[PBEsol] Mo-Ru-Ir-Rh compound Mo2Ru3Ir2Rh (Amm2, no. 38) (remark: without LO-TO splitting): highest phonon wavenumber at q = 0 (without LO–TO splitting) = 249 cm-1
[r2SCAN] Hg-Al compound Hg2Al (P63mc, no. 186) (remark: without LO-TO splitting): highest phonon wavenumber at q = 0 (without LO–TO splitting) = 182 cm-1
[r2SCAN] tin lead silicide Sn2PbSi (I-42d, no. 122), ε_[110] = -2%, uniaxial (remark: without LO-TO splitting): highest phonon wavenumber at q = 0 (without LO–TO splitting) = 330 cm-1
[rVV10] titanium telluride TiTe3 (P21/m, no. 11), external pressure of 4 GPa (remark: without LO-TO splitting): highest phonon wavenumber at q = 0 (without LO–TO splitting) = 256 cm-1
[PBEsol] ilmenite CdSnO3 (R-3, no. 148), ε_[11-20] = -1.5%, uniaxial (remark: without LO-TO splitting): highest phonon wavenumber at q = 0 (without LO–TO splitting) = 601 cm-1
[optB88-vdW] rubidium lithium iridium iodide Rb2LiIrI6 (P-3m1, no. 164), external pressure of 4 GPa (remark: without LO-TO splitting): highest phonon wavenumber at q = 0 (without LO–TO splitting) = 316 cm-1
[MACE-MPA-0 (machine-learned potential)] lanthanum gold indium silicide LaAuIn2Si (Imm2, no. 44) (remark: doubtful: it relaxed to a cell whose proportions differ from the given one's by over 8%; without LO-TO splitting): highest phonon wavenumber at q = 0 (without LO–TO splitting) = 275 cm-1
[PBEsol] Nb-Ta-Al compound NbTaAl2 (Cmmm, no. 65) (remark: without LO-TO splitting): highest phonon wavenumber at q = 0 (without LO–TO splitting) = 336 cm-1
[SevenNet-l3i5 (machine-learned potential)] zinc blende BeSe (F-43m, no. 216) (remark: without LO-TO splitting): highest phonon wavenumber at q = 0 (without LO–TO splitting) = 474 cm-1; vs observed: BeSe (F-43m): highest zone-centre phonon 501 cm⁻¹ (film, Raman scattering)
[AM05] Tl4SbBi3 (P-43m) (remark: without LO-TO splitting): highest phonon wavenumber at q = 0 (without LO–TO splitting) = 130 cm-1
[EAM (force field)] Ti-Mo compound TiMo7 (P4/mmm, no. 123) (remark: without LO-TO splitting): highest phonon wavenumber at q = 0 (without LO–TO splitting) = 301 cm-1
[r2SCAN] pyrochlore Lu2V2O7 (Fd-3m, no. 227), external pressure of 6 GPa (remark: without LO-TO splitting): highest phonon wavenumber at q = 0 (without LO–TO splitting) = 755 cm-1
[rev-vdW-DF2] SiP (R-3m, no. 166) (remark: without LO-TO splitting): highest phonon wavenumber at q = 0 (without LO–TO splitting) = 543 cm-1; vs observed: SiP (Cmc21): highest zone-centre phonon 554 cm⁻¹ (polarised Raman)
[PET-MAD-S 1.6 (machine-learned potential)] TiNbSiC (P63mc, no. 186) (remark: without LO-TO splitting): highest phonon wavenumber at q = 0 (without LO–TO splitting) = 618 cm-1
[PET-OMat-S (machine-learned potential)] Nb-Ta-Mo compound NbTa4Mo (P3m1, no. 156) (remark: without LO-TO splitting): highest phonon wavenumber at q = 0 (without LO–TO splitting) = 199 cm-1
[HSE06] Si5C (P3m1, no. 156), external pressure of 4 GPa (remark: without LO-TO splitting): highest phonon wavenumber at q = 0 (without LO–TO splitting) = 775 cm-1
[LDA] cesium lithium phosphide Cs3Li3P2 (R-3m, no. 166), same cell size and shape as Cs3Li3As2 (remark: without LO-TO splitting): highest phonon wavenumber at q = 0 (without LO–TO splitting) = 512 cm-1
[rVV10] NbWS3Se (P3m1, no. 156) (remark: without LO-TO splitting): highest phonon wavenumber at q = 0 (without LO–TO splitting) = 394 cm-1
[PBEsol] Ca4Pt (Pm-3m) (remark: without LO-TO splitting): highest phonon wavenumber at q = 0 (without LO–TO splitting) = 220 cm-1
[HSE06] Rb2TaSCl5 (I4mm, no. 107) (remark: without LO-TO splitting): highest phonon wavenumber at q = 0 (without LO–TO splitting) = 482 cm-1
[PBEsol] silver lead bromide AgPbBr3 (Pm, no. 6), -1.2% equibiaxial strain in (001) (remark: without LO-TO splitting): highest phonon wavenumber at q = 0 (without LO–TO splitting) = 159 cm-1
[PBEsol] scheelite-type BaWO4 (remark: without LO-TO splitting): highest phonon wavenumber at q = 0 (without LO–TO splitting) = 920 cm-1; vs observed: highest zone-centre phonon 926 cm⁻¹ (scheelite, single crystal, 300 K, Raman scattering)
[PET-MAD-S 1.6+D3(BJ) (machine-learned potential)] Bi4Sb2Se3 (P-3m1, no. 164) (remark: without LO-TO splitting): highest phonon wavenumber at q = 0 (without LO–TO splitting) = 161 cm-1
[HSE06] CoTe5 (P2/m), at 3 GPa (remark: without LO-TO splitting): highest phonon wavenumber at q = 0 (without LO–TO splitting) = 245 cm-1
[MACE-MPA-0 (machine-learned potential)] strontium cadmium oxide Sr2CdO3 (Immm, no. 71) (remark: without LO-TO splitting): highest phonon wavenumber at q = 0 (without LO–TO splitting) = 592 cm-1
[WC] Li4Cl3Br (Pm-3m, no. 221), +1.2% equibiaxial strain in (001) (remark: without LO-TO splitting): highest phonon wavenumber at q = 0 (without LO–TO splitting) = 334 cm-1
[r2SCAN] Na2CdZn3AlGaSe8 (P1, no. 1) (remark: without LO-TO splitting): highest phonon wavenumber at q = 0 (without LO–TO splitting) = 365 cm-1
[PBEsol] Be2ZnSSe2 (Cmc21) (remark: without LO-TO splitting): highest phonon wavenumber at q = 0 (without LO–TO splitting) = 543 cm-1
[PBEsol] MgCdZnTe3 (P63mc) (remark: without LO-TO splitting): highest phonon wavenumber at q = 0 (without LO–TO splitting) = 279 cm-1
[r2SCAN] Ni-Au-Bi compound NiAuBi3 (P21/m, no. 11), +2.25% shear deformation between [010] and [001] (remark: without LO-TO splitting): highest phonon wavenumber at q = 0 (without LO–TO splitting) = 204 cm-1
[PBEsol] hafnium sulfide Hf2S (P63/mmc, no. 194), uniaxial [11-20] strain of +2.4%, laterally clamped (remark: without LO-TO splitting): highest phonon wavenumber at q = 0 (without LO–TO splitting) = 315 cm-1
[PET-OMat-S (machine-learned potential)] Zn2Ga2Sn2BiSb5 (C2, no. 5) (remark: without LO-TO splitting): highest phonon wavenumber at q = 0 (without LO–TO splitting) = 195 cm-1